| Formula | Space group | Case | Functional | Remark | Work function φ [eV] | lab value |
|---|---|---|---|---|---|---|
| Mo1 Si1 Ti1 | Pnma, No. 62 | (001) slab, film thickness 16.1 Å | DFT-PBEsol | - | 4.51 | - |
| Hf1 Mg2 N6 Zr3 | C2/m, No. 12 | (010) slab, film thickness 4.8 Å | DFT-PBEsol | - | 2.84 | - |
| Ag2 Mg1 Pt5 | I4/mmm, No. 139 | (100) slab, film thickness 7.9 Å | DFT-r2SCAN | - | 4.90 | - |
| Co2 Fe1 | C2/m, No. 12 | (001) slab, film thickness 4.0 Å | DFT-HSE06 | - | 4.74 | - |
| CaCu2As2 | P-3m1 | (11-20) surface, 8.0 Å film | r2SCAN+SOC | - | 4.24 | - |
| Fe2Co2Ge | R-3m | (0001) surface, 12.4 Å film | r2SCAN+rVV10 | - | 4.12 | - |
| Ge1 Ir1 Ti1 | P-6m2, No. 187 | (11-20) slab, film thickness 4.2 Å | r2SCAN+SOC | - | 4.58 | - |
| Co1 Sn1 Ti1 | Pnma, No. 62 | (100) slab, film thickness 12.4 Å | DFT (LDA) | - | 4.32 | - |
| RuIr3 | P4/mmm | (110) surface, 3.8 Å film | HISS | - | 5.65 | - |
| ScNb2Si2 | P4/mbm | (100) surface, 13.7 Å film | DFT-HSE06 | - | 3.80 | - |
| Pd4Ag | Immm | (001) surface, 6.9 Å film | DFT-PBEsol | - | 5.01 | - |
| Ag1 Cu1 Sc1 Y1 | - | slab cut parallel to the (110) plane, ~10 Å thick | HSE12 | - | 3.49 | - |
| NiAl6 | R-3 | (10-11) surface, 13.8 Å film | mTASK | - | 3.89 | - |
| Au1 Bi1 In1 | P6<sub>3</sub>mc, No. 186 | (11-20) slab, film thickness 6.7 Å | rev-vdW-DF2 | - | 4.52 | - |
| wurtzite MnTe | P63mc | (11-20) surface, 8.9 Å film | DFT (LDA) | not the ground state | 4.81 | MnTe (P63mc): work function 4.2 eV (film, UPS) |
| Ba1 Co2 Ga5 | Immm, No. 71 | (100) slab, film thickness 10.1 Å | DFT-r2SCAN | - | 3.97 | - |
| ZrTiN | C2/m | (001) surface, 4.9 Å film | r2SCAN+SOC | - | 3.84 | - |
| Al5 Ni1 Pt2 Ru2 | P4/mmm, No. 123 | (110) slab, film thickness 6.4 Å | DFT-r2SCAN | - | 4.81 | - |
| Ag2 Cu1 Zn3 | Cmmm, No. 65 | (010) slab, film thickness 19.0 Å | DFT-r2SCAN | - | 4.67 | - |
| chromium diphosphide | C2/m, No. 12 | (100) slab, film thickness 14.1 Å | DFT-r2SCAN | - | 4.66 | - |
| Cu1 Ru6 Ta5 | Immm, No. 71 | (001) slab, film thickness 13.1 Å | DFT-r2SCAN | - | 4.86 | - |
| YPtGa4 | Cmcm | (110) surface, 12.2 Å film | r2SCAN+SOC | - | 3.81 | - |
| Al1 C2 Hf1 | P4/mmm, No. 123 | (110) slab, film thickness 9.0 Å | HISS | - | 4.65 | - |
| La2 Y3 | R-3m, No. 166 | (11-20) slab, film thickness 7.2 Å | DFT-HSE06 | - | 2.92 | - |